Computed values

Compound & Symmetry & Case & Method & Remark & Total magnetic moment per atom [μB/atom] & observed \\
\hline
Y2Co5As2 & P4/mmm & on the lattice of Y2Co5P2 & r2SCAN & - & 0.4 & - \\
VTi₃Li₂O₈ & P4₃32, No. 212 & - & r2SCAN & not the ground state & 0.2 & - \\
AlCoCa₂O₆ & C2/m, No. 12 & - & vdW-DF2 & - & 0.2 & - \\
Pt₃Cr & I4/mmm, No. 139 & ↑↑↓↓ spin order & LDA & - & 0.0 & Pt3Cr (Pm-3m): net moment 0.63 μB/atom (from the magnetisation, on an annealed alloy) \\
CuCoIrTi & F4̄3m, No. 216 & at the lattice parameters of TiIrCoAl & PBEsol+SOC & - & 0.2 & - \\
PtVTiS₆ & Cm, No. 8 & biaxial ε∥ = -2%, (010) plane & HSE06+D3(BJ) & - & 0.1 & - \\
MnNbSe₅ & P2₁/m, No. 11 & - & rVV10 & not the ground state & 0.5 & - \\
Pd₅Fe₃ & Cmmm, No. 65 & ferromagnetically ordered & PBEsol & - & 1.4 & - \\
Pt₂NiCu & P1̄, No. 2 & - & PBEsol & doubtful & 0.2 & - \\
FeSCl7 & P1 & - & LDA & - & 0.6 & - \\
MnLi₂SiSe₄ & I4̄, No. 82 & - & PBEsol & - & 0.0 & - \\
Ni₂PtFe₂Mn & P4mm, No. 99 & biaxial ε∥ = -1%, (001) plane & PBEsol & doubtful & 0.0 & - \\
C₁₀H₆Cl₂CuI₄N₂ & P1̄, No. 2 & - & vdW-DF2 & - & 0.0 & - \\
Dy₂S₂Te & I4/mmm, No. 139 & - & HSE06 & - & 2.0 & - \\
Cu₂AgCo₉ & P1̄, No. 2 & - & HSE06 & - & 1.5 & - \\
MgV2O4 & I41/amd & at 10 GPa & SCAN & - & 0.0 & - \\
AgNi & Pmma, No. 51 & AFM, alternating (100) planes & optB88-vdW & - & 0.0 & - \\
Co₅Ir & P6̄2m, No. 189 & - & HSE06 & doubtful: it relaxed to a cell whose proportions differ from the given one's by over 8% & 1.8 & - \\
MgMnCoPt & P-42m & -1% biaxial strain in the (100) plane & r2SCAN+rVV10 & - & 1.3 & - \\
Fe3Co6Ni2Pd4 & Cm & Cm order with 33% unlike pairs & HSEsol & - & 1.6 & - \\
PbCoNi₂ & F4̄3m, No. 216 & - & r2SCAN & - & 0.6 & - \\
CrRh6Ru & P4/mmm & - & MS-PBEl & - & 0.3 & - \\
Co₂Ta & Fd3̄m, No. 227 & AFM, alternating (001) planes & PBEsol & - & 0.0 & - \\
WMnBa₂O₆ & Fm3̄m, No. 225 & under 10 GPa & r2SCAN & - & 0.5 & - \\